Calculated properties

Crystal, Space group, System, Functional, Remark, Result, observed
4H-elemental silver, P63/mmc, shear strain of +3% between the [1-100] and [11-20] directions, LDA, -, calculated E_gap 0.00 eV, "unstrained Ag (Fm-3m): band gap 0 eV (a metal, no gap)"
VFe2, I4/mmm, -, GGA-PBEsol, doubtful, V/N 11.4 Å3/atom, -
TiSnTaSe6, P3m1, -, rVV10, -, V/N 24.2 Å3/atom, -
Ta6HfRu, I4/mmm, -, PET-MAD-S 1.6 (machine-learned potential), -, formation energy per atom -0.08 eV per atom, -